Calculated properties

| Crystal | Space group | Case | experiment | Method | Remark | Result |
|---|---|---|---|---|---|---|
| trigonal lithium metathioborate (LiBS$_{2}$) | P3m1 | -2% uniaxial deformation along [0001] | - | r2SCAN | - | hole mass (harmonic mean over directions) 0.914 m_e |
| HgS2 | Pa-3 | - | - | PBE | without LO-TO splitting | top optical phonon 471 cm-1 |
| In2AlP3 | P3m1 | - | - | PET-MAD-S 1.6+D3(BJ) (machine-learned potential) | - | volume 24 Å³/atom |
| cubic LaFe$_{4}$As$_{12}$ | Im$\bar{3}$ | fixed LaFe$_{4}$P$_{12}$ cell | - | optB86b-vdW | doubtful | density of states within about 0.4 eV of the Fermi level 0.308 states/eV per atom |
| MgNi4S6 | R-3 | - | - | PBEsol | - | density 4.798 g/cm³; mean distance to the nearest neighbour 2.299 Å; lattice constant a 5.816 Å; lattice constant c 16.00 Å; mean distance from the Ni site to its 6 nearest neighbours 2.332 Å |
| CaCdFe4O8 | R3m | - | - | PET-OMat-S (machine-learned potential) | without LO-TO splitting | top optical phonon 642 cm-1 |
| tetragonal ordered In$_{0.5}$Ga$_{0.5}$N | P$\bar{4}$m2 | +1% isotropic strain within the (001) plane | - | PBE+D4 | - | lowest optical phonon at the zone centre (negative if imaginary) 146.6 cm⁻¹ |
| Cs2HgS2O6 | R-3m | - | - | PBEsol | without LO-TO splitting | top optical phonon 922 cm-1 |
| tetragonal ordered Si$_{0.5}$Ge$_{0.5}$ | I$\bar{4}$m2 | - | - | HSE06@PBE | - | calculated smallest direct gap 1.115 eV |
| rhombohedral BiSbTe$_{3}$ | R3m | - | - | WC | doubtful: the k-mesh, or the interpolation on it, may be too coarse | density of states within about 0.2 eV of the Fermi level 0.472 states/eV per atom |
| trigonal GeScSb$_{3}$S$_{7}$ | P3m1 | - | - | optB86b-vdW | doubtful: it includes the strain energy of another functional's geometry | energy of formation -0.7 eV/atom |
| MoSi2C3 | P3m1 | - | - | PBE | - | resistivity times mean free path, ρλ (along c) 114.4 10⁻¹⁶ Ω m² |
| rhombohedral InBPSb | R3m | - | - | PBE+D3(BJ) | - | calculated band gap 0.5 eV |
| cubic LiCdPtSn | F$\bar{4}$3m | - | - | LDA | - | volume 17 Å³/atom |
| anatase titanium(IV) oxide | - | +2.4% uniaxial deformation along [001] | unstrained TiO2 (anatase, I41/amd): highest zone-centre phonon 639 cm⁻¹ (powder, Raman) | Buckingham (force field) | without LO-TO splitting | top optical phonon 831 cm-1 |
| rhombohedral BiS$_{3}$ | R3m | - | - | PBEsol | - | density of states within about 0.2 eV of the Fermi level 0.531 states/eV per atom; mean Fermi velocity 4.015 10⁵ m/s |
| SrCaMn2O6 | P4/mmm | - | - | PBE+rVV10L | not the ground state; doubtful: it includes the strain energy of another functional's geometry | energy of formation -2.3 eV/atom |
| monoclinic Pb$_{2}$ZrGeN$_{4}$ | Cm | - | - | PBEsol | - | shortest distance from N to its first shell of neighbours 1.838 Å; longest distance from N to its first shell of neighbours 2.319 Å |
| zinc-blende ZnTe | - | +0.8% uniaxial deformation along [001] | unstrained ZnTe (F-43m): volume 28.22 Å³/atom (diffraction) | bond-order (force field) | - | volume 27 Å³/atom |
| rock-salt CdTe | Fm-3m | - | CdTe (cubic, F-43m): density 5.87 g/cm³ (300 K) | r2SCAN | - | lattice constant a 6.085 Å; density 7.076 g/cm³; mean distance to the nearest neighbour 3.042 Å; shortest distance from Cd to another atom 3.042 Å |
| Fe3CoPt3 | Cm | - | - | PET-OMat-S (machine-learned potential) | - | volume 14 Å³/atom |
| monoclinic ordered Cd$_{0.5}$Zn$_{0.5}$Br$_{2}$ | P2/m | - | - | GLLB-SC | - | mean electron mass 0.31 m_e |
| hexagonal scandium(III) nitride (ScN) | P6$_{3}$mc | fixed InN cell | unstrained ScN (Fm-3m): Debye temperature 721 K | PET-OMat-S+D3(BJ) (machine-learned potential) | - | elastic constant C44 57.97 GPa; Poisson's ratio (Hill average) 0.275; longitudinal speed of sound in a polycrystal 7.309 km/s; transverse speed of sound in a polycrystal 4.072 km/s; elastic Debye temperature 538.6 K |
| rhombohedral K$_{4}$CdP$_{2}$ | R$\bar{3}$m | +3% uniaxial deformation along [0001] | - | LDA | - | energy relative to the unstrained cell 3.783 meV/atom; uniaxial stress, positive in tension 1.251 GPa |